DFT results

PET-OMAD-S (machine-learned potential) predicts that MgZnSe2 (P63mc) has a volume of 24.2 Å^3/atom. PBEsol predicts that AlInN2 (#166) has a volume of 10.6 Å^3/atom. PBE gives B20 MnSi (#198) a volume of 11.5 Å^3/atom. As measured, MnSi (P213) has a volume of 11.84 Å³/atom (diffraction). PET-OMAD-S (machine-learned potential) gives Sn3Ge6Se2S4Te3 (#8) a volume of 23.7 Å^3/atom. MACE-MPA-0 (machine-learned potential) gives TiSi2O6 (#5) a volume of 15.2 Å^3/atom. r2SCAN+D3(BJ) predicts that WMoNb2S4Se4 (#6) has a volume of 20.0 Å^3/atom. SevenNet-0 (machine-learned potential) gives NdLaB8C4 (#139) (remark: not the ground state; doubtful: it relaxed to a cell whose proportions differ from the given one's by over 8%) a volume of 9.7 Å^3/atom. MACE-MPA-0 (machine-learned potential) predicts that HgCdTm4S8 (#216) has a volume of 25.3 Å^3/atom. PBEsol gives VGaC2 (#186) a volume of 12.0 Å^3/atom. PET-OMat-S (machine-learned potential) predicts that Ta4CP3 (Pm-3m) has a volume of 15.0 Å^3/atom. r2SCAN predicts that HgZnCd2Te4 (#8) has a volume of 33.5 Å^3/atom. r2SCAN gives Y4Pt4Sn3Ge (P-43m) a volume of 23.6 Å^3/atom. Stillinger-Weber (force field) gives Zn5S3TeSe (#1) a volume of 22.2 Å^3/atom. PET-OMAD-S (machine-learned potential) gives SnAu2Te3 (#44) a volume of 32.1 Å^3/atom. PBE gives NiPd2IrGe2 (#115) a volume of 14.9 Å^3/atom. PET-OMAD-S (machine-learned potential) gives zinc-blende AlAs (F-43m) a volume of 22.9 Å^3/atom. In experiments on it, the volume is 22.67 Å³/atom (diffraction).